Within HSE06, LuMgNO (space group P4/mmm) (+3% biaxial strain in the (110) plane) is found to have a calculated smallest direct gap of 2.093 eV.
SrAg$_2$SiS$_4$ (space group I222) (fixed BaAg$_2$SiS$_4$ cell) was studied in HSE06, where its calculated smallest direct gap equals 2.260 eV.
Cd$_2$YBiO$_6$ (space group R3) was studied in r2SCAN+rVV10, where its calculated smallest direct gap equals 1.643 eV.
Within PBEsol, Mg$_2$AlNO$_2$ (space group Cmc2$_1$) is found to have a calculated smallest direct gap of 2.829 eV.
carborundum (SiC) (space group Imm2) (under biaxial strain of +3% in the (001) plane) was studied in r2SCAN, where its calculated smallest direct gap equals 1.813 eV. Measurements on unstrained SiC (cubic, F-43m) find a smallest direct gap of 6.0 eV (300 K).
YZnPO (space group R-3m) (+4.5% shear strain between [1-100] and [11-20]) was studied in HISS, where its calculated smallest direct gap equals 2.205 eV, its strain energy equals 6.906 meV atom⁻¹ and its σ$_{shear}$ equals 3.002 GPa.
Within HSE06, tungsten dinitride (WN$_2$) (space group Fd-3m) is found to have a calculated smallest direct gap of 1.352 eV.
Within HSE06, RbAlIn$_2$I$_6$ (space group R3) is found to have a calculated smallest direct gap of 2.569 eV.
Ga$_4$PAs$_3$ (space group P-4m2) was studied in revM06, where its calculated smallest direct gap equals 3.037 eV. In experiments on Ga4PAs3 (alloy, F-43m), the band gap is 1.72 eV (film, photoluminescence).
Within RS-DDH, Cd$_2$HgBe$_2$Se$_5$ (space group R3m) (fixed Cd$_2$HgBe$_2$S$_5$ cell) is found to have a calculated smallest direct gap of 1.709 eV.
zinc-blende magnesium selenide (space group F-43m) (under biaxial strain of -1.2% in the (111) plane) was studied in DD-r2SCANH, where its calculated smallest direct gap equals 4.601 eV. In experiments on unstrained MgSe (zinc blende, F-43m), the band gap is 4.05 eV (300 K).
rhombohedral lanthanum gallium oxide (space group R-3c) was studied in DD-RSH-CAM, where its calculated smallest direct gap equals 6.612 eV. When LaGaO3 (Pnma) is measured, the band gap is 4.4 eV.
Within r2SCANh, PbGeSTe (space group Cm) is found to have a calculated smallest direct gap of 0.982 eV.
Within TASK, Sn$_2$Ge$_2$Se$_3$Te (space group Pm) ([010] axis strained uniaxially by +4.5%) is found to have a calculated smallest direct gap of 1.151 eV.
Within ωB97X, AuInS$_2$ (space group R-3m) (uniaxially strained by +2% along [0001], zero transverse strain) is found to have a calculated smallest direct gap of 6.258 eV.
Within r2SCAN+D3(BJ), Sr$_2$MgBN$_3$ (space group P4/mmm) is found to have a calculated smallest direct gap of 1.246 eV.
Zn4S3Se (space group Cm) was studied in HSE06, where its calculated smallest direct gap equals 3.028 eV.
Al$_3$P$_2$As (space group Imm2) (+1.5% biaxial strain in (100), no Poisson relaxation) was studied in optB88-vdW, where its calculated smallest direct gap equals 1.661 eV.
PdAl2F6 (space group Fm-3m) (on the lattice of PdTl2F6) was studied in mBJ, where its calculated smallest direct gap equals 1.431 eV.
B$_2$NP (space group P3m1) (external pressure of 16 GPa) was studied in revM11, where its calculated smallest direct gap equals 6.746 eV.
Within evGW0@r2SCAN, Be$_2$PN$_3$ (space group Cmc2$_1$) is found to have a calculated smallest direct gap of 7.007 eV.
Within HSE06, CdZnS2 (space group R3m) is found to have a calculated smallest direct gap of 2.392 eV.
Within mBEEF, K$_2$AcSbSe$_4$ (space group P2/m) (fixed K$_2$AcSbTe$_4$ cell) is found to have a calculated smallest direct gap of 1.470 eV.
Within DD-RSH-CAM, InAl2P3 (space group I-4m2) (at 2 GPa) is found to have a calculated smallest direct gap of 2.574 eV.
CdSc$_2$O$_4$ (space group P-42m) was studied in MS2, where its calculated smallest direct gap equals 3.051 eV.
CsRbBi$_2$S$_4$ (space group C2) (sheared by +1.2% between the [100] and [010] axes) was studied in RS-DDH, where its calculated smallest direct gap equals 3.340 eV.
Within HSE06, pyrite-type tin(IV) oxide (uniaxially strained by +1% along [111], zero transverse strain) is found to have a calculated smallest direct gap of 2.639 eV, a strain energy of 1.359 meV atom⁻¹ and an axial stress under uniaxial loading (tensile positive) of 3.932 GPa. Experimentally, unstrained SnO2 (rutile, P42/mnm) has a band gap of 3.8 eV (powder, UV-vis-NIR diffuse reflectance).
CdZn$_2$SSe$_2$ (space group Cm) was studied in TASK, where its calculated smallest direct gap equals 2.568 eV.
Within QSGW, Ga$_3$AlP$_2$Sb$_2$ (space group Cmm2) is found to have a calculated smallest direct gap of 1.141 eV.
Mg3Zn2S5 (space group R-3m) was studied in PBEsol, where its calculated smallest direct gap equals 1.773 eV.
Within DD-RSH-CAM, gallium sesquioxide (Ga$_2$O$_3$) (space group Ia-3) is found to have a calculated smallest direct gap of 5.949 eV. Measurements on Ga2O3 (β, C2/m) find a smallest direct gap of 4.9 eV (ARPES).
Within r2SCAN+SOC, MgBe$_4$SSe$_4$ (space group I-4m2) is found to have a calculated smallest direct gap of 3.044 eV.